Computed values

1. ZrO2 [P42/nmc], +3% uniaxial strain along [110], other dimensions held: DFT-LDA E_strain 14.74 meV per atom, uniaxial stress (tension positive) 14.27 GPa
2. BiLiO6Zr2 [R3, #146]: SevenNet-0 (machine-learned potential) lowest optical phonon frequency at Γ (imaginary shown as negative) 113.4 cm-1
3. AsMgNa [P4/nmm, #129], -0.75% (001) biaxial strain: WC calculated minimum vertical band gap 0.997 eV
4. ordered PbZr0.5Ti0.5O3 [Imm2, #44], +0.75% [001]/[010] shear strain: DFT (PBEsol) conduction-band effective mass 0.90 m₀
5. ordered In0.5Al0.5Bi [F-43m, #216]: MACE-MPA-0+D3(BJ) (machine-learned potential) longitudinal sound velocity v_l (polycrystalline) 2.825 km s⁻¹, isotropic aggregate V_S 1.168 km s⁻¹, Debye characteristic temperature from elastic data 120.7 K
6. CdCeCuO4 [I4mm, #107], +1.5% uniaxial strain parallel to [110]: r2SCAN meta-GGA D(E) averaged from about 0.2 eV below to about 0.2 eV above E_F 0.123 states/eV per atom, E_strain 2.293 meV per atom, uniaxial stress (tension positive) 4.151 GPa
7. Mg2LaNi9 [R-3m]: DFT (PBEsol) D(E) averaged from about 0.4 eV below to about 0.4 eV above E_F 1.025 states/eV per atom
8. SbB3P4 [R3m], at 3 GPa: GFN1-xTB (tight binding) volume 13.6 Å3/atom
9. Cu2FN [P-4m2, #115], +3.6% uniaxial strain parallel to [110]: DFT (PBE) volume 12.2 Å3/atom
10. K2O6SbTa [P4/mmm, #123], external pressure of 4 GPa: DFT (PBEsol) (remark: doubtful) harmonic mean of the directional hole effective masses 1.171 m₀
11. ordered CeAlGe0.5Si0.5 [Imm2, #44], +1% uniaxial strain parallel to [001]: MACE-MPA-0 (machine-learned potential) E_strain 0.920 meV per atom, uniaxial stress (tension positive) 1.349 GPa
12. ordered Cd0.75Zn0.25 [Pm-3m, #221]: SevenNet-l3i5 (machine-learned potential) volume 20.9 Å3/atom
13. ideal beta-cristobalite O2Si, +3.6% uniaxial strain parallel to [001]: PET-OMat-S (machine-learned potential) volume 17.4 Å3/atom [experiment: unstrained O2Si (Fd-3m): volume = 15.04 Å³/atom (diffraction)]
14. BGaSb2 [P3m1, #156]: DFT (PBE) density 5.647 g cm⁻³, average nearest-neighbor distance 2.408 Å, a-axis lattice constant 4.028 Å, lattice parameter c 6.783 Å, average B-site bond length (4 nearest neighbors) 2.400 Å
15. H2Mg2O3, two-dimensional structure, strained +3% along both in-plane axes: DFT (PBEsol) lowest optical phonon frequency at Γ (imaginary shown as negative) 132.6 cm-1
16. AgFeO4V [Imma, #74]: PBE+U maximum atom-resolved spin moment 3.750 Bohr magnetons